Simulation summary

AgAuAl2S4 (space group P3m1), 1 + 1 superlattice by r2SCAN meta-GGA (remark: doubtful) → hole mass (harmonic mean over directions) 0.807 m_e
CsRbAg2Cd2Se4 (space group P-4m2), 2 + 2 superlattice by HSE06 hybrid DFT → hole mass (harmonic mean over directions) 0.877 m_e
ordered SnSbO2I0.5Cl0.5 (space group Amm2, no. 38) by r2SCAN meta-GGA → hole mass (harmonic mean over directions) 2.906 m_e
zircon-type LuVO4 (space group I41/amd) by r2SCAN meta-GGA (remark: doubtful) → hole mass (harmonic mean over directions) 6.463 m_e
KAu2As (space group I-42d, no. 122) by GGA-PBEsol → hole mass (harmonic mean over directions) 0.179 m_e
Rb2ZrI6 (space group Fm-3m, no. 225) by r2SCAN meta-GGA (remark: doubtful) → hole mass (harmonic mean over directions) 0.895 m_e
delafossite copper aluminum oxide (space group R-3m, no. 166) by GGA-PBEsol (remark: doubtful: two programs disagree under PBEsol) → hole mass (harmonic mean over directions) 2.072 m_e [expt.: hole mass 0.6 m_e (delafossite 3R, single crystal, in the basal plane, 300 K, ARPES)]
CsBaSb (space group P63/mmc) by TPSS → hole mass (harmonic mean over directions) 0.159 m_e
CsRbHfF4Br2 (space group Cm, no. 8), superlattice period 1 + 1 by r2SCAN meta-GGA (remark: doubtful) → hole mass (harmonic mean over directions) 4.190 m_e
Sr2CaMgPb2 (space group Pmc21, no. 26), superlattice period 1 + 1 by r2SCAN meta-GGA (remark: doubtful: the gap is so narrow that the bands may be inverted) → hole mass (harmonic mean over directions) 0.179 m_e
ordered CuIn0.5Al0.5STe0.5Se0.5 (space group P1, no. 1), superlattice period 3 + 3 by r2SCAN meta-GGA → hole mass (harmonic mean over directions) 0.433 m_e
A-type lutetium oxide by r2SCAN meta-GGA → hole mass (harmonic mean over directions) 0.940 m_e
CsNaZn2AsP (space group Pm), 2 + 2 superlattice by mTASK → hole mass (harmonic mean over directions) 0.496 m_e
Hf2Fe3As2 (space group R3m, no. 160) by r2SCAN meta-GGA → hole mass (harmonic mean over directions) 0.427 m_e
LuScH2Br4 (space group P-3m1, no. 164), superlattice period 2 + 2 by TASK → hole mass (harmonic mean over directions) 2.920 m_e
PtGeSe (space group P213, no. 198) by GLLB-SC → hole mass (harmonic mean over directions) 0.261 m_e
Na2SiO3 (space group Cmc21) by r2SCAN+rVV10 (remark: doubtful) → hole mass (harmonic mean over directions) 3.229 m_e
CaZnBiH (space group P3m1, no. 156) by r2SCAN meta-GGA → hole mass (harmonic mean over directions) 0.111 m_e
Y2InGaC2O2 (space group P3m1), 1 + 1 superlattice by SCAN → hole mass (harmonic mean over directions) 0.564 m_e
gallium vanadate (GaVO4) (space group P2/c, no. 13) by GGA-PBEsol (remark: doubtful) → hole mass (harmonic mean over directions) 1.026 m_e
Rb2Pt3Se2S2 (space group Cmmm, no. 65), superlattice period 2 + 2 by optB88-vdW → hole mass (harmonic mean over directions) 0.819 m_e
Ba2SrMgSe2S2 (space group P2/m), 2 + 2 superlattice by GGA-PBEsol → hole mass (harmonic mean over directions) 0.473 m_e
Sr2MgH6 (space group P-3m1, no. 164) by LMBJ → hole mass (harmonic mean over directions) 0.768 m_e
Pb3SnSeSTe2 (space group Cm, no. 8), superlattice period 1 + 1 by GGA-PBEsol (remark: doubtful: the gap is so narrow that the bands may be inverted) → hole mass (harmonic mean over directions) 0.111 m_e
KAuCl4 (space group C2/c) by GGA-PBEsol → hole mass (harmonic mean over directions) 2.298 m_e
BaSrC4 (space group Cm), 1 + 1 superlattice by DFT-LDA (remark: doubtful) → hole mass (harmonic mean over directions) 2.602 m_e
ordered Cs0.5Rb1.5PtBiSb (space group Amm2, no. 38), superlattice period 1 + 1 by GGA-PBEsol (remark: doubtful) → hole mass (harmonic mean over directions) 0.200 m_e
tin disulfide (SnS2) (space group I-42d, no. 122) by TASK → hole mass (harmonic mean over directions) 0.917 m_e
Cs2SnGeCl2Br4 (space group Cm), 1 + 1 superlattice by TM → hole mass (harmonic mean over directions) 0.069 m_e
ordered LiAuSe0.5S0.5 (space group C2/m, no. 12), superlattice period 2 + 2 by TM → hole mass (harmonic mean over directions) 0.501 m_e
CaBiSbO4 (space group C2/m, no. 12), superlattice period 2 + 2 by r2SCAN meta-GGA (remark: doubtful) → hole mass (harmonic mean over directions) 2.845 m_e
CsSrSb (space group P4/nmm, no. 129) by HSE06 hybrid DFT → hole mass (harmonic mean over directions) 1.038 m_e